First-principles data

We ran PBE on ordered Ge1.5Si1.5N4 (Pm) and found that its cell volume per atom is 11.8 Å^3/atom.
When rutile chromium(IV) oxide (P4_2/mnm) is calculated with PBEsol+U, the magnetic moment per atom is 0.67 μB per atom. As measured, CrO2 (P42/mnm) has a saturation moment per atom of 0.677 μB (extrapolated to 0 K).
We ran PBE on NaAlNb2O6 (P4/mmm) and found that its D_calc is 4.321 g/cm^3, its mean nearest-neighbour distance is 2.156 angstrom, its a-axis lattice constant is 3.991 angstrom, its unit-cell edge length c is 8.007 angstrom and its mean distance between the aluminum site and the 12 closest atoms is 2.840 angstrom.
When CaZn3S4 (Amm2) is calculated with PBE, the E_form is -0.99 eV/atom.
We ran PBE on SnGe4Si (Imm2) (+1% biaxial strain in the (001) plane) and found that its cell volume per atom is 25.8 Å^3/atom.
We ran PBE on cobaltous carbonate (R-3c) (no spin) and found that its a-axis lattice constant is 4.554 angstrom, its unit-cell edge length c is 14.58 angstrom, its D_calc is 4.525 g/cm^3 and its mean nearest-neighbour distance is 1.450 angstrom. In the lab, CoCO3 (R-3c) shows a density of 4.2 g/cm³. In the lab, CoCO3 (calcite structure, R-3c) shows a = 4.66, c = 14.979 Å (powder, 300 K, energy-dispersive XRD).
We ran PET-MAD-S 1.6 (machine-learned potential) on YTlTe2 (I4/mcm) and found that its cell volume per atom is 36.2 Å^3/atom.
When Li3SbNi2O6 (C2/c) is calculated with PBE (remark: doubtful), the directional harmonic mean hole mass ⟨1/mh*⟩⁻¹ is 8.617 mₑ.
When pyrophanite (manganese metatitanate) (R-3) (on the lattice of ZnTiO3) is calculated with r2SCAN, the magnetic moment per atom is 1.00 μB per atom.
When NbWS3Se (P3m1) (-1.5% biaxial strain in the (0001) plane) is calculated with GFN1-xTB (tight binding) (remark: doubtful: it relaxed to a cell whose proportions differ from the given one's by over 8%), the cell volume per atom is 16.6 Å^3/atom.
We ran LDA on AlB2N3 (Cm) and found that its average electron effective mass is 1.32 mₑ.
When SnGeSi2O8 (C2/m) is calculated with rigid-ion Morse (force field) (remark: without LO-TO splitting), the highest optical phonon frequency at Γ is 968 cm⁻¹.
We ran r2SCAN on delta′-niobium(III) nitride (P6_3/mmc) and found that its elastic Debye temperature θD is 758.1 K. Experiment gives NbN (hexagonal epsilon-NbN, P63/mmc) a Debye temperature of 738 K (ceramic, 300 K, from elastic constants, ultrasonic interferometry).
We ran r2SCAN on La2TiO5 (Pnma) (+2.4% uniaxial strain along [100], other dimensions held) and found that its strain energy Es is 4.488 meV per atom and its uniaxial stress (+ tensile, − compressive) is 4.183 GPa.
We ran r2SCAN on ordered Ta0.5Nb0.5P (Imm2) and found that its E_form is -1.04 eV/atom.
We ran PBE on Pt3Zn3In2 (Pmm2) and found that its calculated bandgap energy is 0.00 eV.
We ran LDA on TaNbO5 (I4mm) (remark: doubtful: it includes the strain energy of another functional's geometry) and found that its E_form is -2.89 eV/atom.
We ran HSE06@PBE on hexagonal GST225 (P-3m1) (+1% uniaxial strain along [11-20]) and found that its calculated bandgap energy is 0.42 eV. When unstrained Ge2Sb2Te5 (hexagonal, P-3m1) is measured, the optical gap is 0.5 eV.
When Fe3Pt4Ni5 (Pmmm) (+2.4% uniaxial strain along [001], other dimensions held) is calculated with MACE-MPA-0 (machine-learned potential), the strain energy Es is 6.746 meV per atom and the uniaxial stress (+ tensile, − compressive) is 6.777 GPa.
We ran PBE on hcp Al (P63/mmc) (-0.5% biaxial strain in the (0001) plane) and found that its D(E) averaged from about 0.2 eV below to about 0.2 eV above EF is 0.422 states/eV per atom, its mean magnitude of the group velocity on the Fermi surface is 14.69 10⁵ m/s, its strain energy Es is 0.197 meV per atom and its mean biaxial stress (tension positive) is -0.624 GPa.
When Y3TlP4 (Pm-3m) is calculated with PBEsol, the E_form is -1.09 eV/atom.
We ran PBE on CoPt3GeSi3 (Pm) (-0.75% uniaxial strain along [100]) and found that its a-axis lattice constant is 5.462 angstrom, its cell length b is 3.580 angstrom, its unit-cell edge length c is 6.018 angstrom, its D_calc is 11.30 g/cm^3, its mean nearest-neighbour distance is 2.402 angstrom and its shortest Ge–neighbor distance in the first coordination shell is 2.436 angstrom.
We ran PBEsol on SrAl2HfO6 (R32) and found that its cell volume per atom is 10.1 Å^3/atom.
We ran GW (G0W0 from PBE) on anatase TiO2 (I41/amd) (at 4 GPa) and found that its calculated bandgap energy is 3.57 eV. Experiment gives TiO2 (anatase, I41/amd) at ambient pressure a band gap of 3.3 eV (298 K, stated as direct).
We ran PBE on L12 Fe3Ga (-1.6% uniaxial strain along [001]) (remark: without LO-TO splitting) and found that its highest optical phonon frequency at Γ is 291 cm⁻¹.
When PbSiGe2 (P3m1) (on the lattice of SnSiGe2) is calculated with PBE (remark: without LO-TO splitting), the highest optical phonon frequency at Γ is 374 cm⁻¹.
We ran r²SCAN+rVV10 on AlB5N5P (P3m1) and found that its D(E) averaged from about 0.4 eV below to about 0.4 eV above EF is 0.144 states/eV per atom.
When Ta2O5 (Cmmm) (+2% biaxial strain in the (100) plane) is calculated with PBEsol (remark: without LO-TO splitting), the highest optical phonon frequency at Γ is 822 cm⁻¹.
We ran PET-OMat-S (machine-learned potential) on FeMn2CSn (P4/mmm) and found that its E_form is -0.04 eV/atom.
When ordered Hf0.25Zr0.25Ti0.5O2 (I-4m2) is calculated with PBEsol, the E_form is -3.24 eV/atom.
When HfPt2Se6 (P-3m1) (+1% uniaxial strain along [1-100], other dimensions held) is calculated with rSCAN, the calculated bandgap energy is 0.00 eV.
When FePd3Cu3Al (P-4m2) is calculated with PET-OMat-S (machine-learned potential) (remark: without LO-TO splitting), the highest optical phonon frequency at Γ is 280 cm⁻¹.